DFT results

Compound	Space group	Case	Theory	Remark	Result	measured
SnTe2Se6	C2/m	at 300 K	r2SCAN+rVV10	-	frequency below which phonons contribute 50% of κ$_L$ in 100 nm grains 40 cm-1; frequency below which phonons contribute 90% of κ$_L$ in 100 nm grains 102 cm-1	-
P$_2$Sr	P2$_1$/c	-	DFT (r2SCAN)	-	centroid of the Sr-projected phonon DOS 103 cm-1; centroid of the P-projected phonon DOS 250 cm-1	-
FeLi$_2$O$_8$S$_2$	P2$_1$/c	-	r2SCAN+U	-	formation energy from the elements -1.90 eV per atom	-
BLa$_3$O$_9$W	P6$_3$	-	DFT (r2SCAN)	-	E$_{hull}$ 0.0 meV atom⁻¹; cohesive energy 7.00 eV per atom; volumetric mass density 6.60 g/cm³; formation energy with SOC -3.312 eV per atom	-
BaSb	P-62m	-	r2SCAN+rVV10 and r2SCAN	-	11 component of the elastic stiffness tensor in Voigt notation 50.3 GPa; 12 component of the elastic stiffness tensor in Voigt notation 26.6 GPa; 13 component of the elastic stiffness tensor in Voigt notation 21.5 GPa; 33 component of the elastic stiffness tensor in Voigt notation 44.1 GPa; 44 component of the elastic stiffness tensor in Voigt notation 21.1 GPa	-
CdMg$_2$O$_3$	P$\bar{3}$m1	-	DFT (r2SCAN)	-	clamped-ion dielectric permittivity ε(∞) 3.78; ionic dielectric constant 9.23; real part of the refractive index 1.94; refractive index anisotropy (Δn) 0.017; sub-gap reflectivity R 0.103; electronic contribution to the polarizability 7.26 Å³ per formula unit	-
ordered Ge$_{0.25}$Si$_{0.75}$O$_2$	P3$_2$21	-	DFT (r2SCAN)	-	Fröhlich effective mass for holes 14 m_e; m$_e$* (Fröhlich model) 0.56 m_e	-
Ruddlesden-Popper SrLa2Al2O7	I4/mmm	at 300 K	DFT (r2SCAN)	-	phonon frequency below which 50% of the heat is carried 80 cm-1; phonon frequency below which 90% of the heat is carried 415 cm-1	-
PrBa2SbO6	#225	mobile electrons	r2SCAN+SOC	-	600 K Seebeck coefficient when doped to 1e+18 carriers per cubic centimeter -519 μV/K; 600 K Seebeck coefficient when doped to 1e+19 carriers per cubic centimeter -329 μV/K; 600 K Seebeck coefficient when doped to 1e+20 carriers per cubic centimeter -190 μV/K; 600 K Seebeck coefficient when doped to 1e+21 carriers per cubic centimeter -91 μV/K	-
spinel cadmium dichromium tetraoxide	Fd$\bar{3}$m	-	r2SCAN+U	without LO-TO splitting	highest-frequency Γ mode without LO–TO splitting 692 cm-1	highest zone-centre phonon = 647 cm⁻¹ (cubic spinel, single crystal, 290 K, Raman scattering)
Ag$_3$RbSe$_5$Sm$_2$	Cmcm	-	r2SCAN+rVV10	without LO-TO splitting	highest-frequency Γ mode without LO–TO splitting 192 cm-1	-
alpha-strontium metasilicate	-	-	DFT (r2SCAN)	-	Fröhlich effective mass for holes 11 m_e; m$_e$* (Fröhlich model) 0.47 m_e	-
MnSiN2	Pna21	at 600 K	DFT (r2SCAN)	-	median heat-carrier MFP 160 nm; median group velocity of heat-carrying phonons 4.3 km/s; median relaxation time of heat-carrying phonons 31 ps	-
BaGe$_{12}$Pt$_4$	Im$\bar{3}$	-	DFT (r2SCAN)	-	mean onsite force constant of the barium atoms 84 N/m; mean onsite force constant of the platinum atoms 176 N/m; mean onsite force constant of the germanium atoms 108 N/m	-
CuSm3SiS7	#173	-	DFT (r2SCAN)	-	vibrational Helmholtz free energy at 50 K 40 meV atom⁻¹; vibrational Helmholtz free energy at 100 K 37 meV atom⁻¹; vibrational Helmholtz free energy at 200 K 22 meV atom⁻¹; vibrational Helmholtz free energy at 298 K -4 meV atom⁻¹; vibrational Helmholtz free energy at 600 K -124 meV atom⁻¹; vibrational Helmholtz free energy at 1000 K -341 meV atom⁻¹	-
AgCu$_2$PS$_4$	I$\bar{4}$2m	evaluated at temperature T = 300 K	DFT (r2SCAN)	-	single-grain lattice thermal conductivity κ$_l$ (a axis, 100 nm grain) 0.96 W/m·K; lattice thermal conductivity along the b axis within a single 100 nm grain 0.96 W/m·K; κ$_L$ ∥ c (within one 100 nm grain) 0.74 W/m·K	-
ZnSe	R3m	at 300 K	DFT (r2SCAN)	-	frequency below which phonons contribute 50% of κ$_L$ in 100 nm grains 68 cm-1; frequency below which phonons contribute 90% of κ$_L$ in 100 nm grains 122 cm-1	-
BiKTe$_2$	R$\bar{3}$m	evaluated at temperature T = 300 K	r2SCAN+rVV10	-	a-axis lattice thermal conductivity 1.8 W/m·K; lattice thermal conductivity along the b axis 1.8 W/m·K; lattice thermal conductivity along the c axis 1.4 W/m·K	-
Ca$_3$Se$_2$Te	P$\bar{3}$m1	electron transport	HSE06+SOC	-	600 K Seebeck coefficient when doped to 1e+18 carriers per cubic centimeter -575 μV/K; 600 K Seebeck coefficient when doped to 1e+19 carriers per cubic centimeter -377 μV/K; 600 K Seebeck coefficient when doped to 1e+20 carriers per cubic centimeter -189 μV/K; 600 K Seebeck coefficient when doped to 1e+21 carriers per cubic centimeter -58 μV/K	-
Ag5(PO4)F2	Amm2	holes	r2SCAN+SOC	The undoped crystal's own electrons and holes change the coefficient by 10 μV/K or more up to 10¹⁸ per cm³ at 300 K, up to 10¹⁹ at 600 K and up to 10²⁰ at 900 K, and the second set's often at heavier doping and lower temperature too. Those values, of which some even have their sign reversed, hang on the gap, and on giving electrons and holes the same relaxation time. r2SCAN usually makes a gap too narrow. HSE06 gives these bands a gap of 1.47 eV	900 K Seebeck coefficient when doped to 1e+18 carriers per cubic centimeter -131 μV/K; 900 K Seebeck coefficient when doped to 1e+19 carriers per cubic centimeter -83 μV/K; 900 K Seebeck coefficient when doped to 1e+20 carriers per cubic centimeter 258 μV/K; 900 K Seebeck coefficient when doped to 1e+21 carriers per cubic centimeter 168 μV/K	-
wurtsalt N$_2$ZnZr	-	hole transport	r2SCAN+SOC	-	300 K Seebeck coefficient when doped to 1e+18 carriers per cubic centimeter 518 μV/K; 300 K Seebeck coefficient when doped to 1e+19 carriers per cubic centimeter 323 μV/K; 300 K Seebeck coefficient when doped to 1e+20 carriers per cubic centimeter 145 μV/K; 300 K Seebeck coefficient when doped to 1e+21 carriers per cubic centimeter 48 μV/K	-
Zr5Ga3	P63/mcm	-	DFT (r2SCAN)	-	r.m.s. amplitude of thermal vibration of Zr along the c-axis at T = 298 K 0.079 Å; r.m.s. amplitude of thermal vibration of Zr transverse to the c-axis at T = 298 K 0.080 Å; r.m.s. amplitude of thermal vibration of Ga along the c-axis at T = 298 K 0.105 Å; r.m.s. amplitude of thermal vibration of Ga transverse to the c-axis at T = 298 K 0.073 Å	-
dipalladium silicide (Pd$_2$Si)	Pnma	-	DFT (r2SCAN)	-	temperature coefficient of resistance (TCR) at room temperature 0.36 % per K; electrical resistivity at 77 K 3.3 micro-ohm cm; 8 nm wire resistivity at room temperature along the best of three axes 41 micro-ohm cm; current-weighted average electron MFP ⟨ℓ⟩ at room temperature 15 nm; Drude relaxation time at room temperature 15 fs; electronic thermal conductivity κ$_e$ at room temperature estimated using the Wiedemann-Franz law 41 W/m·K	-
perovskite KMgF3	Pm-3m	-	DFT (r2SCAN)	-	vibrational Helmholtz free energy at 50 K 49 meV atom⁻¹; vibrational Helmholtz free energy at 100 K 48 meV atom⁻¹; vibrational Helmholtz free energy at 200 K 36 meV atom⁻¹; vibrational Helmholtz free energy at 298 K 16 meV atom⁻¹; vibrational Helmholtz free energy at 600 K -86 meV atom⁻¹; vibrational Helmholtz free energy at 1000 K -279 meV atom⁻¹	-